First-principles data

crystal; space group; case; theory; remark; result; experiment
zincite (zinc oxide); -; +2% strain applied along the [0001] axis; GGA-PBE; -; mean atomic volume 12.5 A^3/atom; unstrained ZnO (P63mc): volume 11.90 Å³/atom (293 K, diffraction)
Co2HfGa2; I4/mmm; -; DFT-LDA; -; electronic density of states near the Fermi level (within about 0.2 eV) 0.543 states/eV per atom; -
BaHg2As2; I4/mmm; -; DFT-LDA; doubtful: it includes the strain energy of another functional's geometry; formation energy per atom -0.46 eV per atom; -
silver antimony sulfide; #160; -; GGA-PBE; -; m_e* 0.17 m_0; -
YSc2Al2N5; R3m; at 1.5 GPa; DFT-LDA; doubtful: the gap is so narrow that the bands may be inverted; hole effective mass (harmonic mean over directions) 0.428 m_0; -
TiTaSi4; #11; +0.5% isotropic strain within the (001) plane; DFT-LDA; -; "electronic density of states near the Fermi level (within about 0.4 eV) 0.405 states/eV per atom; E_strain 0.600 meV/atom; mean biaxial stress (tension positive) 1.452 GPa"; -
GeC; P63mc; on the lattice of SiC; PBE0; -; theoretical band gap 3.85 eV; -
AuIn2Sn2; C2/c; +1.2% uniaxial strain along [001]; GGA-PBE; -; mean atomic volume 26.1 A^3/atom; -
TiGe; #119; -; GGA-PBEsol; -; formation energy per atom -0.36 eV per atom; -
Sn2GeSi7; #8; +1% isotropic strain within the (010) plane; GFN1-xTB (tight binding); -; "E_strain 2.176 meV/atom; mean biaxial stress (tension positive) 1.395 GPa"; -
zinc-blende gallium antimonide; #216; +3% strain applied along the [111] axis; GGA-PBE; -; "a 6.252 angstrom; mass per unit volume 5.208 g/cm3; mean distance to the closest neighbouring atom 2.697 angstrom; shortest center-to-vertex distance in the Sb coordination polyhedron 2.697 angstrom; first-shell Sb bond distance (max.) 2.739 angstrom; ⟨ε_⊥⟩ -0.509 %"; unstrained GaSb (zincblende, F-43m): a = 6.096 Å (298 K), density 5.62 g/cm³
Sn2Pd; #139; -; rev-vdW-DF2; -; mean atomic volume 22.0 A^3/atom; Sn2Pd (I41/acd): volume 21.37 Å³/atom (diffraction)